Simulation summary

At the CHGNet 0.3.0 (machine-learned potential) level, ordered Sn0.125Si0.875 in R3 shows a volume of 20.3 Å^3/atom. At the PBE level, AlAuTe2 in P3m1 (-3.6% biaxial strain in the (0001) plane) shows an electronic DOS in a window of about ±0.2 eV centered on the Fermi energy of 0.276 states/eV per atom and an average Fermi velocity of 3.563 10⁵ m/s. According to r2SCAN, a 2D sheet of PdTe2 (palladium ditelluride) (+1% biaxial strain in its plane) has a lowest zone-center optical phonon frequency (negative if imaginary) of 66.40 cm⁻¹. At the PBEsol level, MnIrGa2 in P4/mmm shows a net magnetic moment μ of 0.57 Bohr magnetons per atom. According to PW91, Fe2Sr2OS2F2 in I4/mmm has a net magnetic moment μ of 0.75 Bohr magnetons per atom. At the PBE level, ordered Sc0.5Ga0.25Al0.25N in R3m (at 9 GPa) (remark: without LO-TO splitting) shows a highest optical phonon frequency at Γ of 720 cm⁻¹. At the rev-vdW-DF2 level, NbAs (niobium monoarsenide) in I4_1md (remark: without LO-TO splitting) shows a highest optical phonon frequency at Γ of 262 cm⁻¹. In experiments on it, the highest zone-centre phonon is 275 cm⁻¹ (body-centred tetragonal, non-centrosymmetric (C4v), single crystal, 300 K, Raman spectroscopy). At the PBE level, Co3RuSi8 in Cmmm shows an electronic DOS in a window of about ±0.4 eV centered on the Fermi energy of 0.420 states/eV per atom. At the PBE level, AlScGaInO6 in Cm (+2.4% biaxial strain in the (001) plane, other dimensions held) shows a mh* (harmonic average over directions) of 2.874 m0. According to PBE+U, Mn2MgSr2F10 in C2/m has a formation energy from the elements of -3.58 eV/atom. According to PBE+D3(BJ), ordered Mg0.4Zn0.6O in Imm2 has a calculated Eg (direct) of 1.626 eV. As measured, Mg0.4Zn0.6O (alloy, wurtzite, P63mc) has an optical gap of 4.35 eV (film, 298 K, direct-gap plot, excitonic edge, barrier layer, optical transmittance). At the HSE06@PBE level, a 2D sheet of ordered PbS0.5Se0.5 (+2% uniaxial strain in its plane, at right angles to a shortest lattice vector, other dimensions held) (remark: doubtful) shows an IP of 4.81 eV.